Computed values

At the r2SCAN level, D022 VPt3 [I4/mmm] (+1.2% biaxial strain in the (001) plane) (remark: doubtful) shows a volume of 14.9 Å³ per atom. As measured, unstrained VPt3 (I4/mmm) has a volume of 14.36 Å³/atom (diffraction).
At the PBEsol level, Ni₂CuSn [No. 59] shows a volume of 12.8 Å³ per atom. Experimentally, Ni2CuSn (Fm-3m) has a volume of 13.05 Å³/atom (diffraction).
At the PBEsol level, MgZnPbSnTe₄ [No. 10] shows a volume of 28.1 Å³ per atom.
According to MACE-MPA-0 (machine-learned potential), FeB [No. 187] has a volume of 8.3 Å³ per atom. Experiment gives FeB (Pnma) a volume of 8.23 Å³/atom (300 K, diffraction).
According to optPBE-vdW, CaGa₂Sb [No. 123] has a volume of 24.1 Å³ per atom.
According to MACE-MPA-0 (machine-learned potential), ordered Al₀.₅Ga₀.₅VO₄ [No. 8] has a volume of 11.5 Å³ per atom.
At the r2SCAN level, MgHfN₂ [No. 141] shows a volume of 11.1 Å³ per atom.
According to HSE06+D3(BJ), C₁₀H₄Br₂N₄S₄ [No. 14] (under 1 GPa) has a volume of 14.0 Å³ per atom. Experiment gives C10H4Br2N4S4 (P21/c) at ambient pressure a volume of 15.41 Å³/atom (296 K, diffraction).